{"compound": "MgRh2BiO6", "space_group": "R3", "method": "GAM", "remark": "doubtful: the average over energy may be far from the value at the Fermi level itself, and can even change the other way", "electronic density of states near the Fermi level (within about 0.4 eV) [states/eV per atom]": 0.294}
{"compound": "Ti5Ru4Pd(110)", "space_group": "P4/mmm", "system": "t_film = 8.7 Å", "method": "hybrid DFT (HSE06)", "remark": "doubtful: it includes the strain energy of another functional's geometry", "E_surf [J m-2]": 2.4}
{"compound": "Ba2Mg6Sn3(10-10)", "space_group": "P-62m", "system": "t_film = 7.6 Å", "method": "DFT-PBEsol", "WF [eV]": 3.2}
{"compound": "ordered ZnS0.25Te0.75", "space_group": "R3m", "system": "Sb_Te (site 2 of 3), 1/12 substitution", "method": "DFT (r2SCAN)", "remark": "doubtful: the moment doesn't fit the electron count, so bands are partly filled on this k-mesh", "net magnetic moment of the simulation cell (spin only) [μ_B]": 0.556, "highest spin moment of any atom [μ_B]": 0.124}
{"compound": "ZnIn2GeN4(100)", "space_group": "I-42m", "system": "t_film = 9.5 Å", "method": "hybrid DFT (HSE06)", "computed band gap E_g [eV]": 0.2}
{"compound": "ScZr4In5", "space_group": "P4/mmm", "system": "(101) surface, 9.3 Å film", "method": "HSE03", "electronic density of states near the Fermi level (within about 0.2 eV) [states/eV per atom]": 0.583}
{"compound": "Bi3InSe6", "space_group": "Cmc2_1", "method": "B1WC", "computed width of the largest electronic gap close to E_F [eV]": 1.648, "computed occupied-unoccupied gap [eV]": 1.648, "experiment": "Bi1.5In0.5Se3 (alloy, R-3m): band gap 0.6 eV (film, optical)"}
{"compound": "SrMg2Rh2", "space_group": "I4/mmm", "system": "Ca_Mg, 5.56% Ca doping", "method": "DFT-PBEsol", "electronic density of states near the Fermi level (within about 0.4 eV) [states/eV per atom]": 0.552}
{"compound": "Ba2Mg3Si4", "space_group": "P-1", "method": "hybrid DFT (HSE06)", "electronic density of states near the Fermi level (within about 0.4 eV) [states/eV per atom]": 0.212}
{"compound": "ordered Cd0.5Hg0.5Se0.25Te0.75", "space_group": "Pmm2", "system": "Bi_Te (site 1 of 2), 1/12 substitution", "method": "DFT (r2SCAN)", "lattice parameter along the a axis [Å]": 4.552, "unit cell dimension b [Å]": 9.126, "c [Å]": 6.510, "average distance from the impurity site to the 4 nearest atoms [Å]": 2.823, "volume change per atom [%]": 0.275}
{"compound": "TiPtS3O", "space_group": "Cm", "method": "PBEsol+DMFT", "largest local d moment surviving at long times in the paramagnet [μ_B]": 0.065, "largest unscreened (instantaneous) d-shell local moment [μ_B]": 1.410, "m*/m_band": 1.035}
{"compound": "Fe3Pt2Pd", "system": "film, in (101) orientation,, ~10 Å thick ({301} of the parent tetragonal lattice), outermost Pt replaced by Co", "method": "DFT (r2SCAN)", "WF [eV]": 4.3}
{"compound": "BaPdCuSb2(100)", "space_group": "P4/nmm", "system": "t_film = 4.7 Å", "method": "DFT (r2SCAN)", "E_surf [J m-2]": 0.6}
{"compound": "Cd3Se2Te(010)", "space_group": "Imm2", "system": "t_film = 13.2 Å", "method": "hybrid DFT (HSE06)", "computed lowest direct bandgap [eV]": 1.761}
{"compound": "ordered In0.25Ga0.75As0.25Sb0.75", "space_group": "Cm", "system": "neutral V_Sb (next to 5 Ga and 2 Sb), relative to the pure elements, supercell of 32 atoms", "method": "hybrid DFT (HSE06)", "remark": "doubtful: it includes the strain energy of another functional's geometry", "ΔE_f [eV]": 0.5}
{"compound": "SrPd2Si2", "system": "film, in (100) orientation,, about 8 Å thick, with platinum in place of the outermost palladium", "method": "vdW-DF-cx", "electronic density of states near the Fermi level (within about 0.2 eV) [states/eV per atom]": 0.441}
{"compound": "MnNi3Te3Se", "space_group": "R3m", "method": "MACE-MPA-0 (machine-learned potential)", "enthalpy of formation [eV atom⁻¹]": -0.2}
{"compound": "ordered BaS0.2Se0.8", "space_group": "Immm", "method": "DFT-PBEsol", "computed width of the largest electronic gap close to E_F [eV]": 1.853, "computed occupied-unoccupied gap [eV]": 1.853}
{"compound": "NbSeTe", "space_group": "R3m", "system": "freestanding sheet, 2 ML", "method": "DFT (LDA)", "cleavage energy [J m-2]": 0.4}
{"compound": "NiC4N2H8O4", "space_group": "C2/m", "system": "sheet, 1 layer", "method": "HSEsol", "computed band gap E_g [eV]": 4.2}
{"compound": "SrInAlTe4", "space_group": "P4/nbm", "method": "PET-OMat-S (machine-learned potential)", "elastic stiffness constant C44 [GPa]": 11.09, "Poisson's ratio (Voigt–Reuss–Hill average)": 0.266, "polycrystalline longitudinal sound velocity [km/s]": 2.744, "polycrystalline transverse sound velocity [km/s]": 1.550, "elastic-constant Debye temperature T_D [K]": 155.0}
{"compound": "PdNi2B(001)", "space_group": "Cmcm", "system": "t_film = 10.0 Å", "method": "optB88-vdW", "remark": "doubtful: it includes the strain energy of another functional's geometry", "E_surf [J m-2]": 2.3}
{"compound": "InAl5P2Sb4", "space_group": "P1", "system": "neutral V_P (next to 3 Al and 1 In), relative to the pure elements, supercell of 36 atoms", "method": "DFT-PBEsol", "remark": "doubtful", "ΔE_f [eV]": 2.6}
{"compound": "Ti3Ga", "system": "(111) film, about 9 Å thick, with Zn for the outermost Ga", "method": "DFT-PBEsol", "electronic density of states near the Fermi level (within about 0.2 eV) [states/eV per atom]": 1.192, "spin polarization P close to the Fermi level [%]": 1.97, "highest spin moment of any atom [μ_B]": 0.160}
{"compound": "K2PbSeTe", "space_group": "P2_1/m", "method": "DFT (r2SCAN)", "average electron effective mass [m₀]": 0.40}
{"compound": "NH4At(110)", "space_group": "P-43m", "system": "t_film = 12.3 Å", "method": "hybrid DFT (HSE06)", "EA [eV]": 2.3}
{"compound": "KTlSe3", "space_group": "Cmc21", "system": "(110) surface, 12.0 Å film", "method": "hybrid DFT (HSE06)", "EA [eV]": 3.5}
{"compound": "Sc2GeTe(11-20)", "space_group": "R3m", "system": "t_film = 4.0 Å", "method": "MS-B86bl", "computed band gap E_g [eV]": 0.2}
{"compound": "Sc4SbTe3", "space_group": "Cmmm", "method": "DFT (r2SCAN)", "mean atomic volume [Å3/atom]": 26}
{"compound": "ZnGa5O8", "space_group": "I-4m2", "system": "neutral V_O (next to 4 Ga), cell size N_atoms = 28", "method": "DFT (r2SCAN)", "average outward relaxation of the first-neighbor shell around the defect [Å]": -0.109, "largest displacement of a host atom [Å]": 0.255}
{"compound": "NaC2O2", "space_group": "P21/c", "system": "N substituting for O (4-fold site), 6.25% N", "method": "LAK", "remark": "doubtful", "computed width of the largest electronic gap close to E_F [eV]": 1.703}
{"compound": "Cr8B3C", "space_group": "C2", "method": "DFT-PBEsol", "enthalpy of formation [eV atom⁻¹]": -0.3}